Simulation summary

Task: estimate the DFT-LDA result for RuIrCo2 (space group C2/m) (-1.6% uniaxial strain along [010]).
Answer: magnetic moment per atom 0.61 μB per atom

Task: estimate the HSE06 hybrid DFT result for In$_2$V$_2$O$_3$S$_3$ (space group C2, monoclinic) (alternating spin-up and spin-down (100) planes).
Answer: magnetic moment per atom 0.00 μB per atom

Task: estimate the r2SCAN meta-GGA result for ordered FeS$_{0.25}$Te$_{0.75}$ (space group Pmm2, orthorhombic) (-1% biaxial strain parallel to (100)).
Answer: magnetic moment per atom 1.22 μB per atom

Task: estimate the PBE+D3(BJ) result for TiVS$_4$ (space group P$\bar{3}$m1, trigonal).
Answer: magnetic moment per atom 0.11 μB per atom

Task: estimate the optB86b-vdW result for FeCo2Pd (space group P2/m).
Answer: magnetic moment per atom 1.60 μB per atom

In experiments on Fe (bct, I4/mmm), the saturation moment per atom is 2.2 μB (40 K, 0.8 nm film on MgO(001), Au capped, polarised neutron reflection).
Q: What does r2SCAN meta-GGA give for Fe (space group I4/mmm)?
A: The magnetic moment per atom is 0.00 μB per atom.

Task: estimate the r2SCAN meta-GGA result for Ca$_2$MnGaO$_5$ (space group Cc, monoclinic).
Answer: magnetic moment per atom 0.44 μB per atom

Experiment gives unstrained Ni3Fe (Pm-3m) a saturation moment per atom of 1.183 μB (magnetic induction).
Q: What does DFT (PBE) give for Ni$_3$Fe (space group R$\bar{3}$m, rhombohedral) (+1% biaxial strain parallel to (0001))?
A: The magnetic moment per atom is 1.09 μB per atom.

In experiments on unstrained LiCuVO4 (Imma), the saturation moment per atom is 0.1643 μB (single crystal, in a saturating field, along c, 1.3 K, pulsed-field magnetisation).
Q: What does DFT (PBEsol) give for LiCuVO4 (space group Imma) (-4.5% biaxial strain in the (010) plane, other dimensions held)?
A: The magnetic moment per atom is 0.14 μB per atom.

Task: estimate the DFT (PBE) result for Sr$_2$TiCrO$_6$ (space group P4/mmm, tetragonal) (-1.5% biaxial strain parallel to (001)).
Answer: magnetic moment per atom 0.20 μB per atom

Task: estimate the HSE06 hybrid DFT result for CuAlCr2Te6 (space group R3).
Answer: magnetic moment per atom 0.52 μB per atom

Task: estimate the DFT (PBEsol) result for Fe$_{13}$Sn$_3$ (space group Pm$\bar{3}$m, cubic) (external pressure of 10 GPa).
Answer: magnetic moment per atom 1.68 μB per atom

Task: estimate the HSEsol result for CrNbO4 (space group I-4m2).
Answer: magnetic moment per atom 0.50 μB per atom

As measured, CoPd (phase not stated) has a saturation moment per atom of 1.16 μB.
Q: What does DFT (PBEsol) give for CoPd (space group P$\bar{6}$m2, hexagonal) (remark: doubtful: the k-mesh, or the interpolation on it, may be too coarse)?
A: The magnetic moment per atom is 1.13 μB per atom.

Task: estimate the r2SCAN meta-GGA result for LiMnF$_3$ (space group P6$_3$22, hexagonal).
Answer: magnetic moment per atom 0.00 μB per atom

Q: What does DFT (PBEsol) give for FePtCo$_6$ (space group Cmcm, orthorhombic)?
A: The magnetic moment per atom is 1.58 μB per atom.

Task: estimate the DFT (PBE) result for MnTiAsBi (space group P3m1, trigonal).
Answer: magnetic moment per atom 0.87 μB per atom

Q: What does DFT (PBE) give for SrMn$_2$O$_3$ (space group Cmmm, orthorhombic)?
A: The magnetic moment per atom is 1.23 μB per atom.

Task: estimate the DFT (PBE) result for CrFeSi (space group P2$_1$/m, monoclinic).
Answer: magnetic moment per atom 0.00 μB per atom

Task: estimate the DFT (PBEsol) result for LiV$_2$O$_4$ (space group P2$_1$/m, monoclinic).
Answer: magnetic moment per atom 0.43 μB per atom

Task: estimate the DFT (PBE) result for LaFe$_3$CoB (space group P6/mmm, hexagonal).
Answer: magnetic moment per atom 1.13 μB per atom

Q: What does HSEsol give for ordered MnSe$_{0.5}$Te$_{0.5}$ (space group Cm, monoclinic)?
A: The magnetic moment per atom is 0.00 μB per atom.

Experiment gives unstrained NiFe (alloy, Fm-3m) a saturation moment per atom of 1.64 μB (magnetic induction).
Q: What does r2SCAN meta-GGA give for NiFe (space group P4/mmm) (+6.75% shear strain between [001] and [110])?
A: The magnetic moment per atom is 1.72 μB per atom.

Task: estimate the DFT (PBE) result for beta-CoAl (remark: doubtful).
Answer: magnetic moment per atom 0.00 μB per atom

Task: estimate the PBE+rVV10L+U result for CdMnTi2O6 (space group R-3) (R-3 order with 0% unlike pairs) (remark: not the ground state).
Answer: magnetic moment per atom 0.50 μB per atom

Task: estimate the PBE+U result for NaFeVF$_6$ (space group P321, trigonal).
Answer: magnetic moment per atom 0.67 μB per atom

In the lab, unstrained Y2Mn2O7 (Fd-3m) shows a saturation moment per atom of 0.4818 μB (powder, 5 K, magnetization versus field).
Q: What does DFT (PBEsol) give for pyrochlore Y$_2$Mn$_2$O$_7$ (-2.25% uniaxial deformation along [001])?
A: The magnetic moment per atom is 0.55 μB per atom.

Experiment gives BaRuO3 (3C cubic perovskite, Pm-3m) at ambient pressure a saturation moment per atom of 0.16 μB.
Task: estimate the HSEsol result for cubic perovskite BaRuO3 (space group Pm-3m) (at 4 GPa) (remark: doubtful).
Answer: magnetic moment per atom 0.40 μB per atom

Task: estimate the r2SCAN meta-GGA result for Mg3LaMn4O12 (space group Im-3).
Answer: magnetic moment per atom 0.65 μB per atom

Task: estimate the r2SCAN meta-GGA result for Y$_2$Mn$_2$N$_3$Cl$_3$ (space group P$\bar{6}$m2, hexagonal).
Answer: magnetic moment per atom 0.73 μB per atom

Q: What does DFT (PBEsol) give for Nb2TiVO8 (space group Pmmm)?
A: The magnetic moment per atom is 0.16 μB per atom.

Task: estimate the revPBE result for CoPt$_3$Cu$_2$ (space group P3m1, trigonal).
Answer: magnetic moment per atom 0.38 μB per atom